Calculated properties

We ran r²SCAN+rVV10 on Ta₃S₄ in P6₃/mmc and found that its formation energy is -1.1 eV per atom. We ran r²SCAN+rVV10 on TlCu₂S₂ in I4/mmm and found that its formation energy is -0.4 eV per atom. When lanthanum manganite in Imma is calculated with r²SCAN+U, the formation energy is -3.0 eV per atom. When LaMnO3 (Pnma) is measured, the formation enthalpy is -1425 kJ/mol (298.15 K, experimental standard enthalpy). When sodium trisulfide in Cmcm is calculated with r²SCAN+rVV10, the formation energy is -0.8 eV per atom. In the lab, Na2S3 (phase not stated) shows a formation enthalpy of -103.4 kcal/mol, or -0.8968 eV/atom (298 K).